Q: What does PET-OMAD-S (machine-learned potential) give for Zr2PdAuGa2 (space group P-6m2, #187) (1:1 superlattice)?
A: The volume is 17.2 Å³/atom.

Task: estimate the PBEsol result for Ca2Pd2In (space group Immm).
Answer: formation energy -0.70 eV/atom

Experimentally, InS (Pnnm) has a volume of 23.29 Å³/atom (diffraction).
Task: estimate the vdW-DF3-opt1 result for indium(II) sulfide (InS) (space group Pnnm, #58) (remark: doubtful: it relaxed to a cell whose proportions differ from the given one's by over 8%).
Answer: volume 23.3 Å³/atom

Q: What does LDA give for TaIr3 (space group P63/mmc, #194)?
A: The computed band gap is 0.00 eV.

Q: What does WC+SOC give for zinc-blende germanium carbide?
A: The hole mass (harmonic mean over directions) is 0.338 m_e.

Task: estimate the r2SCAN result for BaLiCuO2 (space group Imma, #74) (1:1 superlattice).
Answer: hole mass (harmonic mean over directions) 0.963 m_e

Experimentally, TiAu (Pmma) has an ordered moment of 0.15 μB (orthorhombic Pmma, for Ti, neutron diffraction).
Task: estimate the PBEsol result for B19 TiAu (space group Pmma, #51).
Answer: density of states within about 0.4 eV of the Fermi level 1.079 states/eV per atom, spin polarisation near the Fermi level 7.27 %, shear modulus (Hill average) 56.87 GPa, Young's modulus (Hill average) 152.0 GPa, largest spin moment on one atom 0.431 μB and Poisson's ratio (Hill average) 0.337

Q: What does LDA give for a nanosheet of PbSnSe2 (two monolayers in the same orientation, lead above tin)?
A: The computed band gap is 0.00 eV.

In the lab, V2B3 (Cmcm) shows a formation enthalpy of -82.5 kcal/mol (298 K).
Q: What does PBEsol give for V2B3 (space group Cmcm, #63)?
A: The formation energy is -0.86 eV/atom.

Q: What does PBEsol give for Pd3CuIn (space group C2/c, #15)?
A: The density of states within about 0.4 eV of the Fermi level is 0.428 states/eV per atom.

Task: estimate the r2SCAN result for ordered Fe2In0.5Ga0.5 (space group P-3m1, #164) (2:2 superlattice).
Answer: density of states within about 0.4 eV of the Fermi level 0.348 states/eV per atom, spin polarisation near the Fermi level -3.56 %, largest spin moment on one atom 2.717 μB and orbital moment of the most magnetic element 0.049 μB

Task: estimate the PBEsol result for nickel monoboride (NiB) (space group Cmcm, #63).
Answer: bulk modulus 284 GPa